1. O4SiSn (I-4), under uniaxial strain of -3.6% in the [001] direction: PBEsol E_strained − E_unstrained 1.687 meV/atom, stress along the uniaxial loading direction (positive for tension) -0.700 GPa
2. PdRh (P4/mmm): r2SCAN (remark: doubtful: it includes the strain energy of another functional's geometry) enthalpy of mixing ΔH_mix with respect to pure Fm-3m palladium and Fm-3m rhodium 112.8 meV/atom
3. Al2GaN3 (P3m1): LDA volume per atom 10.5 Å^3/atom
4. GeO8Sn3 (Immm): PBE volume per atom 11.9 Å^3/atom
5. rock-salt SSr (Fm-3m), +4.5% shear deformation between [001] and [110]: GLLB-SC calculated energy gap 4.71 eV [observed: unstrained SSr (Fm-3m): band gap = 4.1 eV]
6. B3 AlAs: B3LYP calculated energy gap 2.98 eV [observed: band gap = 2.16 eV (cubic, indirect)]
7. argutite (GeO2): PBE volume per atom 9.8 Å^3/atom [observed: volume = 9.26 Å³/atom (diffraction)]
8. HfTaC2 (P4/nmm), 2 + 2 superlattice: PBEsol phonon-limited basal-plane resistivity at 300 K 22.45 μΩ cm, c-axis electron-phonon resistivity at 300 K 23.40 μΩ cm, λ 0.568, average distance an electron travels between collisions at 300 K 6.108 nm
9. α-Sn (Fd-3m), at 6 GPa: AM05 volume per atom 31.4 Å^3/atom [observed: Sn (Fd-3m) at ambient pressure: volume = 34.19 Å³/atom (diffraction)]
10. α-Ti (P6_3/mmc), at 5 gigapascals: LDA lowest zone-center optical phonon frequency (negative if imaginary) 100.8 cm-1
11. AgW3 (Pm-3m): revTPSS density of states N(E) averaged over approximately EF ± 0.2 eV 0.554 states/eV per atom, average Fermi velocity 6.269 10⁵ m/s
12. half-Heusler FeSbV: LDA calculated energy gap 0.30 eV
13. LaYRu4Si4 (Cmmm): LAK (remark: doubtful: it includes the strain energy of another functional's geometry) ΔHf -0.91 eV/atom
14. AlInP2 (P3m1), (0001) plane strained biaxially by -4.5%, remaining dimensions unchanged: PBE effective mass of electrons 0.35 m_0
15. Al2GaP2Sb (Cm): PBEsol Voigt–Reuss–Hill shear modulus 40.22 GPa, E_VRH 101.8 GPa, Poisson's ratio νH in the Hill approximation 0.266, estimated Vickers hardness (empirical correlation) 6.074 GPa, longitudinal sound velocity vl (polycrystalline) 5.828 km/s
16. Na2In2SeS3 (Cm): PBEsol volume per atom 21.5 Å^3/atom